First-principles data

Compound  Space group  Case  experiment  Method  Remark  Result
(0001)-oriented WRe2Os2 surface  No. 166  -  -  r²SCAN  -  surface formation energy 3.0 J/m2
CsHf2TiTe2  No. 123  -  -  r2SCAN+rVV10  -  net spin moment 0.0 μ_B/atom
(112)-oriented SrNi2Ge2 surface  No. 139  no spin  -  GGA-PBE  -  surface formation energy 1.0 J/m2
surface of H–Si–Si(O)–OCH3 dimers strained by −0.5%  -  -  -  Quantum ESPRESSO (PBE, equivalent core)  -  O 1s CLS 0.09 eV; Si 2p core-level shift of the left atom 0.12 eV
HgSn7F32  No. 123  -  -  optB86b-vdW  -  net spin moment 0.0 μ_B/atom
Cu2MgS2  No. 92  -  -  HSE  -  theoretical bandgap 3.2 eV
Pd6P  I4/mmm  (116) surface  -  r²SCAN  -  surface formation energy 1.6 J/m2
GdY2Zn3  P4/mmm  -  -  r²SCAN  -  volume 23 Å³ per atom
threefold-coordinated oxygen vacancy adjacent to Sc in HfO2 at Δμ(O) = −3 eV  -  -  -  Ours   (r2SCAN, Freysoldt)  -  first-electron relaxation energy 1.06 eV; optical trap depth of the first electron 2.55 eV; E_bind 0.863 eV
GdLuAl2O6  Pmn21  interstitial H  -  r²SCAN  -  change in total magnetization of the cell upon insertion of one H atom -1 μB
(001)-oriented Ta6Bi surface  No. 129  -  -  r2SCAN+rVV10  -  WF 4.3 eV
ZrCuGe2  P4/nmm  -  -  r²SCAN  -  mass density 7.55 g/cm^3; energy relative to competing phases -14 meV atom⁻¹; cohesive energy of the solid 4.84 eV atom⁻¹; N(E_F) 0.40 per eV per atom
−2%-strained GaIn3As4  -  -  -  HSE with spin-orbit coupling, exact exchange interpolated by composition  -  energy offset of the lowest satellite valley (X or L) 0.545 eV
BaThIr  No. 63  -  -  r2SCAN+rVV10  -  volume 34 Å³ per atom
ordered Mg0.5Zn2.5N2  No. 59  -  -  r²SCAN  -  E_form -0.1 eV atom⁻¹
600 °C-grown Si with 10^17.15/cm³ Ga doping  -  -  -  VASP (PBEsol with hybrid band edges)  an upper limit  log₁₀(compensating charge density/cm⁻³) 12
RbZnP3O9  No. 155  -  -  r2SCAN (on a learned potential's structures, which DFT didn't relax again where its forces were small, with any size correction from that potential's own relaxations)  -  E_m(H_i) 0.80 eV
HgSeSO7  P21  -  -  r²SCAN  -  theoretical bandgap 2.5 eV
CsIF6  No. 148  -  -  vdW-DF-cx  -  net spin moment 0.0 μ_B/atom
BaBr2·2H2O  No. 129  -  -  r²SCAN  -  r2SCAN electronic dielectric constant 2.82
hexagonal YAlO3  P63/mmc  (10-10) surface  -  r2SCAN+rVV10  -  ionization energy 5.6 eV
hexagonal Ge8Sb2Te11  -  -  Ge8Sb2Te11 (phase not stated): band gap 0.58 eV (crystalline state)  r2SCAN+rVV10  -  theoretical bandgap 0.2 eV
ThCu2AsN  No. 63  -  -  r²SCAN  -  theoretical bandgap 0.0 eV
AcRhSi  No. 198  -  -  r²SCAN  -  E_form -1.0 eV atom⁻¹
recoiling tin atom in +2%-strained GaAs  -  -  -  VASP (LDA)  -  threshold displacement energy 11.0 eV; formation energy E_f of the Frenkel pair 5.31 eV; E_a (return) 0.412 eV; pair relaxation volume ΔV_rel 2.53 Å³
C15b LaMgNi4  -  -  -  GGA-PBE  -  net spin moment 0.0 μ_B/atom
TiMo2AlC2  No. 194  -  -  r²SCAN  -  net spin moment 0.0 μ_B/atom
RbVO3  No. 57  -  volume 17.18 Å³/atom (diffraction)  r²SCAN  -  volume 17 Å³ per atom
Na8O3(O2)  P4/mmm  -  -  r²SCAN  -  E_form -1.2 eV atom⁻¹
RbKPtGe  No. 156  -  -  r2SCAN+rVV10  -  E_form -0.3 eV atom⁻¹
MnFeCo4Ge2  P4/mmm  (100) surface  -  r²SCAN  -  meta-GGA (r2SCAN) adsorption energy for *H -0.84 eV; meta-GGA (r2SCAN) adsorption energy for *N -0.87 eV; E_ads(H) − E_ads(N) (r2SCAN) 0.03 eV
Ba11Te9F4  No. 166  -  -  r2SCAN+rVV10  -  mass density 5.08 g/cm^3; cohesive energy of the solid 4.68 eV atom⁻¹